According to PBEsol, ordered NiGe0.375Si0.625 (space group No. 8) has a d_min(Si–first shell) of 2.262 Å and a distance from silicon to the furthest atom in its first coordination sphere of 2.741 Å.

According to PBE, CrNb6As4 (space group No. 12) has a total magnetic moment per atom of 0.2 μB per atom.

At the PBEsol level, AlNb4C3 (space group No. 194) (at 8 GPa) shows a lattice constant a of 3.090 Å, a cell parameter along the c axis of 23.81 Å, a mass density of 7.332 g/cc, a mean nearest-neighbour (NN) spacing of 2.245 Å, a d_min(Al–first shell) of 2.825 Å and a distance from aluminum to the furthest atom in its first coordination sphere of 3.090 Å. Experimentally, AlNb4C3 (P63/mmc) at ambient pressure has a = 3.13, c = 24.12 Å and a density of 6.98 g/cm³.

At the PBE level, VZrCl6 (space group No. 225) (on the lattice of ZrTaCl6) shows a total magnetic moment per atom of 0.4 μB per atom.

According to r2SCAN, CaCsI2Br (space group No. 47) (+1% biaxial strain in the (001) plane) has a calculated direct band gap of 4.277 eV.

At the PBEsol level, ordered Si0.5Ge0.5 (space group No. 164) (+1.2% biaxial strain in the (0001) plane) (remark: without LO-TO splitting) shows a highest optical phonon frequency at Γ of 474 cm^-1. Measurements on Si0.5Ge0.5 (diamond-type random alloy, Fd-3m) find a highest zone-centre phonon of 490 cm⁻¹ (film, 300 K, Raman scattering).

At the LDA level, a two-dimensional (2D) nanosheet of ordered MoS0.5Se1.5 (remark: doubtful) shows an electron affinity χ of 4.3 eV.

According to r2SCAN, W2Ta3C5 (space group No. 166) (+1.5% biaxial strain in the (0001) plane) has a strain along the (0001) plane normal of -1.116 %.

According to r2SCAN, Ru2CaSrO6 (space group No. 121) (+2% uniaxial strain along [100], other dimensions held) has a calculated bandgap of 0.0 eV.

According to PET-OMat-S (machine-learned potential), AlLa (space group Pm-3m) has a polycrystalline P-wave velocity of 4.228 km s⁻¹, a polycrystalline transverse sound velocity of 2.446 km s⁻¹ and an elastic Debye temperature θD of 267.9 K.

According to PBEsol, ordered ZnS0.5Te0.5 (space group No. 156) has a lattice constant a of 4.038 Å, a cell parameter along the c axis of 6.646 Å, a mass density of 5.139 g/cc, a mean nearest-neighbour (NN) spacing of 2.402 Å, a d_min(Zn–first shell) of 2.314 Å and a distance from zinc to the furthest atom in its first coordination sphere of 2.628 Å.

At the GFN1-xTB (tight binding) level, Ni3PdSi4 (space group No. 6) (+2.4% uniaxial strain along [001]) (remark: doubtful: it relaxed to a cell whose proportions differ from the given one's by over 8%) shows a strain energy of 1.871 meV atom⁻¹ and a tension-positive uniaxial stress of 1.573 GPa.

According to LDA, NiMnB2P2 (space group No. 6) has a DOS near EF (about ±0.2 eV) of 0.520 states/eV per atom, a spin polarization near EF of -3.61 % and a maximum site-projected spin moment of 1.404 μB.

At the GW (G0W0 from PBE) level, ordered Sc0.25Al0.75N (space group No. 156) (at 4 GPa) shows a calculated bandgap of 4.5 eV.

According to PBEsol, SnGe2SeTe2 (space group No. 156) (-0.75% biaxial strain in the (0001) plane) has a strain energy of 0.863 meV atom⁻¹ and an average in-plane stress (σxx + σyy)/2 (tensile > 0) of -0.683 GPa.

According to PBEsol, ordered Cd0.5Hg0.5S (space group No. 160) (remark: doubtful: the gap is so narrow that the bands may be crossed or inverted) has a calculated direct band gap of 0.025 eV.